DFT results

At the r2SCAN+D3(BJ)-ATM level, Sn3Se4 [C2/m] shows a formation energy of -0.4 eV/atom.

At the r2SCAN level, Hf1 Mg2 Sc3 [P4/mmm] shows a density of states within about 0.4 eV of the Fermi level of 0.983 states/eV per atom.

At the DD-r2SCANH level, NaInSeTe [Cc] shows a computed widest gap near the Fermi level of 2.853 eV and a computed gap between filled and empty levels of 2.853 eV.

At the HSE06 level, Na(Ca) in Au2 Ca1 Mg4 [P4_2/mnm] (sublattice concentration 1/4) shows a density of states within about 0.4 eV of the Fermi level of 0.322 states/eV per atom.

At the PET-OMat-S (machine-learned potential) level, Ca2 O8 Se1 W1 [P2/c] shows a shear modulus (Hill average) of 28.57 GPa, a Young's modulus (Hill average) of 75.98 GPa, a highest zone-centre vibration of the computed cell of 872.5 cm⁻¹, a Poisson's ratio (Hill average) of 0.330, a longitudinal speed of sound in a polycrystal of 4.793 km/s and a transverse speed of sound in a polycrystal of 2.415 km/s.

According to HSEsol, Pt(Co)^{0} (site 1 of 2) in Co6 Ir1 Pt1 [P-6m2] (24 atoms per supercell) (remark: doubtful: the cells may be in different spin or electronic states, so their differences needn't come from the stated change) has a net spin moment of the cell of 39.5 μB.

At the r2SCAN level, Pt(Pd) in Ag1 Au1 In1 Pd1 [I-4m2] (sublattice concentration 1/8) shows a substitution energy of 0.2 eV.

According to r2SCAN+D3(BJ), a neutral Be interstitial in Be2H4BNO3F2 [R3] (52-atom cell, from the pure elements) (remark: doubtful: the cells may differ in a second way, such as a distortion that only some of them made, so their differences needn't come from the stated change) has a formation energy of -0.8 eV.

At the PBEsol level, Ag5 Cu2 [C2/m] (remark: doubtful: the k-mesh, or the interpolation on it, may be too coarse) shows a lattice constant a of 4.851 Å and a lattice constant b of 2.813 Å.

According to r2SCAN+SOC, V substituting for Sn in IrSn [P-3m1] (1 in 18) has a density of states within about 0.4 eV of the Fermi level of 0.446 states/eV per atom.

According to HISS, Cu1 In2 Mn1 [P4/mmm] (remark: doubtful: it relaxed to a cell whose proportions differ from the given one's by over 8%) has an elastic constant C13 of 40.07 GPa, an elastic constant C33 of 88.89 GPa, an elastic constant C44 of 4.14 GPa, a largest spin moment on one atom of 4.544 μB, a Poisson's ratio (Hill average) of 0.393 and a longitudinal speed of sound in a polycrystal of 3.269 km/s.

At the PBEsol level, a freestanding sheet of Ge1 Se1 (remark: doubtful) shows an electron affinity of 3.5 eV.

According to HISS, Au1 Ni1 Pd1 Zn1 [Pmmm] (remark: doubtful: the cell isn't fully relaxed) has a computed band gap of 0.0 eV.

At the PBEsol level, Ni1 Rh1 Ta6 [Pm-3] shows a formation energy of -0.2 eV/atom.

According to r2SCAN+rVV10, 2H-MoTe2 [P6_3/mmc] has a computed widest gap near the Fermi level of 0.870 eV and a computed gap between filled and empty levels of 0.870 eV. As measured, it has a band gap of 0.83 eV (2H hexagonal).

According to SCAN, As substituting for Si (site 2 of 4) in Sn2GeSi2 [P1] (1 in 12) (remark: doubtful: it includes the strain energy of another functional's geometry) has a substitution energy of 0.3 eV.

According to PBEsol, B12 Yb1 [Fm-3m] has a formation energy of -0.2 eV/atom.

According to HSE06+D3, Bi1 S8 Sb3 [Cm] has a volume of 24 Å³/atom.

According to N12-SX, Mg(Ni) in Co1 Ni1 O6 Y2 [R-3] (sublattice concentration 1/4) has a computed widest gap near the Fermi level of 1.477 eV, a computed gap between filled and empty levels of 1.477 eV, a net spin moment of the cell of 10 μB and a largest spin moment on one atom of 1.621 μB.

According to HSE06, the (110) Au1 Ge1 La1 Sr1 surface [F-43m] (5.3-Å-thick slab) has a computed band gap of 0.6 eV.

According to PBEsol, Vac(In)^{0} (site 2 of 3) in Cu1 In5 Pd6 [C2/m] (relative to the pure elements, supercell of 24 atoms) (remark: doubtful) has a formation energy of 1.8 eV.

According to MACE-MPA-0 (machine-learned potential), the (101) surface of Rh2AgSn2 [P4/mbm] (11.4 Å film) has a surface energy of 0.9 J/m2.

According to r2SCAN, Ir(Pb) (site 1 of 2) in O4 Pb3 [Pbam] (sublattice concentration 1/12) has a substitution energy of 0.6 eV.

According to r2SCAN, Cu substituting for Ni (3-fold site) in Ti4NbNi3Ge4 [Pm] (1 in 6) has a density of states within about 0.4 eV of the Fermi level of 0.643 states/eV per atom.